At the HSE06@PBE level, scheelite-type sodium perrhenate shows a calculated band gap Eg of 5.2 eV. At the PET-MAD-S 1.6 (machine-learned potential) level, InScY2N4 [R-3m] shows a lowest ω_opt(Γ) (< 0 if imaginary) of 97.11 cm-1, a lattice thermal conductivity at 300 K, averaged over x, y and z of 8.338 W/(m K), a κL (⊥ c, 300 K) of 9.398 W/(m K), a phonon thermal conductivity along the c-axis at 300 K of 6.219 W/(m K) and an average lattice thermal conductivity of the isotopically pure crystal at 300 K of 8.342 W/(m K). At the PBE+SOC level, NbW2 [I4/mmm] shows an average volume per atom of 17 Å³/atom. According to PBEsol, CaGaSiH [P3m1] (-3% biaxial strain in the (0001) plane) has an average volume per atom of 16 Å³/atom. In the lab, unstrained CaGaSiH (P3m1) shows a volume of 17.26 Å³/atom (diffraction). At the PET-MAD-S 1.6 (machine-learned potential) level, Nb2TiC3 [P-3m1] shows an average volume per atom of 11 Å³/atom. At the PBEsol level, HfSiS4 [I4_1/amd] shows a hole effective mass (harmonic mean over directions) of 0.944 m_0, a G_Hill of 46.00 GPa, a Young's modulus (Voigt–Reuss–Hill average) of 118.8 GPa, a C11 of 161.5 GPa and a C12 of 32.44 GPa. According to PW91, strontium digallide (SrGa2) [P6/mmm] has a DOS within ~0.2 eV of EF of 0.437 states/eV per atom and a ⟨vF⟩ of 5.404 10⁵ m/s. At the PBEsol level, D022 Pd3Nb [I4/mmm] shows a ρλ perpendicular to the c-axis of 11.48 10⁻¹⁶ Ω m² and a ρλ along the c-axis of 17.96 10⁻¹⁶ Ω m². According to LDA, galena (PbS) [Fm-3m] (remark: without LO-TO splitting) has a highest-frequency Γ mode without LO–TO splitting of 79 cm-1. As measured, it has a highest zone-centre phonon of 65 cm⁻¹ (at 300 K). According to PBEsol on HSE06 bands+SOC, AlBP2 [P-4m2] has a μh in the basal plane at 300 K of 405.5 cm² V⁻¹ s⁻¹, an average hole mobility in the strained plane at 300 K of 396.6 cm² V⁻¹ s⁻¹ and a hole mobility μ⊥ at 300 K (perpendicular to the strain plane) of 405.5 cm² V⁻¹ s⁻¹. At the PET-OMAD-S (machine-learned potential) level, SnPbTe2 [R-3m] shows a G_Hill of 21.98 GPa, a Young's modulus (Voigt–Reuss–Hill average) of 55.69 GPa, a C11 of 69.37 GPa, a C12 of 17.91 GPa, a C13 of 33.02 GPa and a C33 of 52.21 GPa. At the PBE level, cubic Laves phase LaAl2 [Fd-3m] shows an average volume per atom of 23 Å³/atom. At the PBE+D3(BJ) level, rock-salt cadmium oxide ((111) plane strained biaxially by -0.75%) shows an average volume per atom of 13 Å³/atom. As measured, unstrained CdO (Fm-3m) has a volume of 12.95 Å³/atom (diffraction). At the PBEsol level, In [I4/mmm] (+2.4% uniaxial strain along [100], other dimensions held) (remark: doubtful) shows a strain energy Es of 1.654 meV atom⁻¹. At the PET-OMat-S (machine-learned potential) level, TiNiSi [F-43m] (+2.4% uniaxial strain along [001]) shows a lattice thermal conductivity at 300 K, averaged over x, y and z of 28.51 W/(m K), a κL (⊥ c, 300 K) of 29.23 W/(m K), a phonon thermal conductivity along the c-axis at 300 K of 27.07 W/(m K) and an average lattice thermal conductivity of the isotopically pure crystal at 300 K of 32.38 W/(m K). At the PBEsol level, rutile germania shows a calculated smallest direct gap of 1.574 eV. In the lab, it shows a band gap of 4.68 eV (rutile, 10 K, optical absorption). According to PBEsol, rock-salt sodium bromide [Fm-3m] has a lattice constant a of 5.915 Å, a ρ_calc of 3.302 g/cm³, an avg. NN distance rNN of 2.958 Å and a mean interatomic distance between bromine and its 6 nearest neighbouring atoms of 2.958 Å. Measurements on it find a = 5.96 Å (rock-salt (B1), 298 K) and a density of 3.21 g/cm³ (cubic, 293 K). According to PET-OMAD-S (machine-learned potential), half-Heusler RhTiSb [F-43m] (remark: without LO-TO splitting) has a highest-frequency Γ mode without LO–TO splitting of 220 cm-1. At the PBE level, L10 CuNi [P4/mmm] (remark: doubtful) shows a DOS within ~0.2 eV of EF of 1.208 states/eV per atom. At the B3LYP level, Al2InN3 [I-4m2] shows a calculated smallest direct gap of 3.453 eV. According to PBEsol, Cs2NaYCl6 [Fm-3m] has a VRH Poisson's ratio of 0.269, a speed of sound (longitudinal, polycrystalline) of 3.336 km/s, a vt (polycrystal) of 1.875 km/s and an elastic Debye temperature θD of 199.3 K. According to PBE, vanadium(II) chloride (VCl2) [Fm-3m] has a DOS within ~0.2 eV of EF of 0.815 states/eV per atom, a ⟨vF⟩ of 1.861 10⁵ m/s, a spin polarization near the Fermi level of 100 % and a maximum local spin moment of 2.708 μ_B. According to PET-OMAD-S (machine-learned potential), Pb3SnTe4 [Pm-3m] has a vt (polycrystal) of 1.629 km/s and an elastic Debye temperature θD of 169.0 K. According to PBEsol, NiSi3P4 [I-42m] ((001) plane strained biaxially by -1%) has an average volume per atom of 17 Å³/atom. Experiment gives unstrained NiSi3P4 (I-42m) a volume of 17.22 Å³/atom (diffraction). At the WC level, GaYN2 [P-4m2] (at the lattice parameters of InGaN2) shows a calculated smallest direct gap of 1.791 eV. At the r2SCAN level, Mo3Ag [Pm-3m] shows a ρ(300 K) of 12 micro-ohm cm. According to mBJ, ordered Sc0.5Al0.5N [P4/mmm] (+3.6% [110] uniaxial strain, lateral dimensions fixed) has a conduction-band effective mass of 0.40 m_0. According to revTPSS, Nb2Fe2SbAs [P-4m2] has a calculated band gap Eg of 0.5 eV. At the LDA level, Zr2N2S [P-3m1] (+2% biaxial strain in the (0001) plane) shows a calculated band gap Eg of 0.5 eV. Experiment gives Zr2N2S (P63/mmc) an optical gap of 2.9 eV (film, nanostructure, 99 nm, ellipsometry). According to LDA, tetragonal PbTiO3 [P4mm] has a hole effective mass (harmonic mean over directions) of 0.427 m_0. According to PBE, rock-salt sodium chloride [Fm-3m] has an incompressibility of 25 GPa. Experiment gives NaCl (Fm-3m) a bulk modulus of 24.9 GPa. According to PBEsol, BeZnS2 [P3m1] (+1% uniaxial strain along [0001]) has an average volume per atom of 17 Å³/atom.